First-principles data

DFT-PBEsol predicts that a (1 0 0)-oriented surface of orthorhombic NiTiSi2 in Pmn2_1 (3.8 Å slab) has an electron work function of 4.59 eV. DFT-r2SCAN predicts that a (0 1 0)-oriented surface of orthorhombic Ti2ZrN3 in Immm (4.4 Å slab) has an electron work function of 2.53 eV. DFT-PBE gives the (001) surface of rock-salt HfN in Fm-3m (13.5 Å film) an electron work function of 2.13 eV. Experiment gives HfN (Fm-3m) a work function of 3.7 eV. DFT-PBEsol gives a film with its surfaces parallel to the (001) planes of Al5Co (~13 Å slab cut parallel to the {111} planes of the cubic parent structure) an electron work function of 4.15 eV. DFT-r2SCAN gives the (001) surface of TiNbN2 in I41/amd (6.4 Å film) an electron work function of 2.68 eV. DFT-PBEsol predicts that a two-dimensional crystal of 3R-NbSe2 (1-layer slab) has an electron work function of 5.58 eV. Measurements on NbSe2 (P63/mmc) find a work function of 5.9 eV. vdW-DF predicts that a (0 0 1)-oriented surface of rocksalt TiN in Fm-3m (12.6 Å slab) has an electron work function of 2.80 eV. Measurements on TiN (Fm-3m) find a work function of 4.7 eV. DFT-HSE06 gives a neutral vacant Bi site (VBi) (site 1 of 2) in a sheet of InBi2SbTe6 (20 atoms per supercell) an electron work function of 5.47 eV. DFT-PBEsol gives a (1 0 0)-oriented surface of tetragonal Ca4PSbO in I4mm (6.8 Å slab) an electron work function of 3.39 eV. PBE+D3(BJ) predicts that a two-dimensional crystal of triclinic SbAsP2 in P1 (4-layer stack) (remark: doubtful) has an electron work function of 3.75 eV. WC predicts that a (1 0 0)-oriented surface of tetragonal BiIn in P4/nmm (7.5 Å slab) has an electron work function of 4.08 eV. DFT-r2SCAN gives the (001) surface of SnBi in Cmce (6.5 Å film) an electron work function of 3.94 eV. DFT-PBEsol predicts that a neutral vacant Sb site (VSb) in a sheet of BiSbSeTe2 (35 atoms per supercell) (remark: doubtful) has an electron work function of 5.36 eV. DFT-PBE predicts that a (11-20)-oriented surface of rhombohedral Ni2ScLuSb2 in R3m (6.5 Å slab) has an electron work function of 3.82 eV. DFT (LDA) gives the (010) surface of VCoSi in Pnma (3.5 Å film) an electron work function of 4.90 eV. DFT-PBE predicts that a (1 0 0)-oriented surface of orthorhombic CuSe2 in Pnnm (12.5 Å slab) has an electron work function of 4.98 eV.